Calculated properties

When alpha-Zn3P2 is calculated with r²SCAN0, the volume is 18 Å³ per atom. In the lab, it shows a volume of 18.59 Å³/atom (diffraction).
We ran optB86b-vdW on tetragonal AgInSe2 and found that its volume is 28 Å³ per atom. Experiment gives AgInSe2 (I-42d) a volume of 27.27 Å³/atom (diffraction).
When MgTe2O5 (Pbcn) is calculated with r²SCAN+D3, the volume is 14 Å³ per atom. As measured, it has a volume of 14.44 Å³/atom (295 K, diffraction).
When delta-TaN (Fm-3m) is calculated with rev-vdW-DF2, the volume is 11 Å³ per atom. In the lab, TaN (P6/mmm) shows a volume of 11.31 Å³/atom (diffraction).
When hexagonal Pd2Ge (P-62m, #189) is calculated with DFT-HSE06, the volume is 15 Å³ per atom.
When triclinic TlInP2Se6 (P-1, #2) is calculated with revPBE+D3 (remark: D3 may have made this false), the volume is 27 Å³ per atom. Experiment gives it a volume of 26.06 Å³/atom (175 K, diffraction).
When chalcopyrite ZnGeP2 (I-42d) is calculated with revTPSS, the volume is 20 Å³ per atom. As measured, it has a volume of 20.05 Å³/atom (diffraction).
When rhombohedral NdAlO3 is calculated with r²SCAN0, the volume is 10 Å³ per atom. When it is measured, the volume is 10.69 Å³/atom (diffraction).